According to r2SCAN+rVV10, the (101) As₂Br₂Cd₂Si surface (I4̄2d) (remark: perhaps lowered by a distortion) has a surface energy γ of 0.48 J/m². At the HSE06 level, Cu₂HfNd₃O₂₈PS₃Te₄ (P1) (remark: 4f moments left out; the magnetic order is undecided) shows a net magnetic moment μ of 0.00 Bohr magnetons per atom. At the a hybrid's calculation of manganese's light (HSE06 ΔSCF on r2SCAN+U's structure, scaled to measurement) level, CaGeO₃ perovskite (Pnma) (ion: Mn2+, site: Ca) shows a Mn²⁺ photoluminescence (PL) energy of 2.15 eV. At the r²SCAN level, Ca₂O₆PbZr (R3) shows a bulk modulus of 126 GPa. At the r2SCAN+rVV10 level, the (110) surface of TaW3 (Fm-3m) shows a surface energy γ of 3.75 J/m². According to LDA, BiSe (R3m) has a net magnetic moment μ of 0.00 Bohr magnetons per atom. According to r²SCAN, InReO5 (I-4) has a V/N of 15.7 Å^3/atom. According to r²SCAN, CaO₁₆Pb₃W₄ (P4̄) has a net magnetic moment μ of 0.00 Bohr magnetons per atom.